* Pd7InPo2 [P4mm]: r²SCAN volume 18.2 A^3/atom
* alpha-tantalum oxyphosphate: r²SCAN volume 11.9 A^3/atom [observed: TaO(PO4) (P21/c): volume 14.08 Å³/atom (diffraction)]